First-principles data

NaLaZr2O6 in Amm2, No. 38 | vdW-DF-cx | mean atomic volume: 14 Å3/atom
ZnSiN2 in R3m, No. 160, at 10 GPa | PBEsol | mean atomic volume: 10 Å3/atom
anti-CdCl2-type Cs2O in R-3m | SevenNet-l3i5+D3(BJ) (machine-learned potential) | mean atomic volume: 34 Å3/atom; vs lab value: volume = 33.10 Å³/atom (diffraction)
Au2P3 in C2/m, No. 12, +1.6% strain applied along the [010] axis | PET-MAD-S 1.6 (machine-learned potential) | mean atomic volume: 19 Å3/atom; vs lab value: unstrained Au2P3 (C2/m): volume = 18.77 Å³/atom (diffraction)
ordered Ba0.5Sr0.5TiO3 in I4mm, No. 107, (001) biaxial strain, ε = +1.2% | PBEsol | mean atomic volume: 12 Å3/atom
rock-salt MgS | LDA | mean atomic volume: 17 Å3/atom; vs lab value: volume = 17.61 Å³/atom (diffraction)
SnSi5Ge6 in P3m1 | SevenNet-l3i5 (machine-learned potential) | mean atomic volume: 23 Å3/atom
PdSe in P42/m | PBE | mean atomic volume: 20 Å3/atom; vs lab value: PdSe (P42/mbc): volume = 19.50 Å³/atom (153 K, diffraction)
SnPt2Sb2Te6 in R3m, No. 160 | rev-vdW-DF2 | mean atomic volume: 28 Å3/atom
Na2PNO6 in Pm | AM05 | mean atomic volume: 14 Å3/atom
Ag2InScO4 in P-3m1, No. 164 | PBEsol | mean atomic volume: 14 Å3/atom
Y2InN3 in P-3m1 | PBE | mean atomic volume: 14 Å3/atom
KNbS3 in R3m, No. 160 | rSCAN | mean atomic volume: 24 Å3/atom
Pa3Sb4 in I-43d | MACE-MPA-0 (machine-learned potential) | mean atomic volume: 27 Å3/atom
CoNiGeSi in P2_1, No. 4, (001) biaxial strain, ε = +1% | PET-MAD-S 1.6 (machine-learned potential) | mean atomic volume: 12 Å3/atom
GePb3C3Sn in Pm, No. 6, (100) biaxial strain, ε = +1% | MACE-MPA-0 (machine-learned potential) | mean atomic volume: 21 Å3/atom
InSe in I4/mcm | PBEsol | mean atomic volume: 26 Å3/atom
SiO2 in P2_12_12_1, No. 19, (100) biaxial strain, ε = -1.5% | PBE | mean atomic volume: 15 Å3/atom; vs lab value: unstrained SiO2 (P212121): volume = 15.57 Å³/atom (diffraction)
NbW3SSe7 in P3m1, No. 156, -1% strain applied along the [1-100] axis | GFN1-xTB (tight binding) | mean atomic volume: 18 Å3/atom
MnAlPb in P4/nmm, No. 129 | PBE | mean atomic volume: 19 Å3/atom
SnCdTeSe in Cm, No. 8 | SevenNet-0 (machine-learned potential) | mean atomic volume: 29 Å3/atom
ordered LuIn0.5Ga0.5O3 in P-6m2, No. 187 | PBE | mean atomic volume: 13 Å3/atom
ordered PbS0.25Se0.25Te0.5 in Pmm2, No. 25, (010) biaxial strain, ε = +1.6% | PBE | mean atomic volume: 33 Å3/atom
zinc-blende Sn0.5Ge0.5, (001) biaxial strain, ε = -3% | RPBE | mean atomic volume: 30 Å3/atom
Sr2RuNbO6 in I4/m, No. 87, -3% strain applied along the [110] axis | MACE-MPA-0 (machine-learned potential) | mean atomic volume: 13 Å3/atom
BeZnSeTe in P3m1, No. 156, (0001) biaxial strain, ε = +3% | MACE-MPA-0 (machine-learned potential) | mean atomic volume: 24 Å3/atom
Sr3MnVO6 in R-3c, No. 167 | PBE+U | mean atomic volume: 14 Å3/atom
PbZrO3 in Amm2 | SevenNet-0 (machine-learned potential) | mean atomic volume: 15 Å3/atom; vs lab value: volume = 14.36 Å³/atom (diffraction)
Mg2Zn5O7 in R3m, No. 160 | PBE | mean atomic volume: 12 Å3/atom
ordered AcZn0.5Hg0.5 in Fm-3m, No. 225 | PET-OMat-S (machine-learned potential) | mean atomic volume: 32 Å3/atom
W2CoAl5 in P4/mmm, No. 123, +1.5% strain applied along the [100] axis | PBEsol | mean atomic volume: 14 Å3/atom
YF3 in Pm-3m, No. 221 | PBE | mean atomic volume: 21 Å3/atom; vs lab value: YF3 (Pnma): volume = 11.95 Å³/atom (diffraction)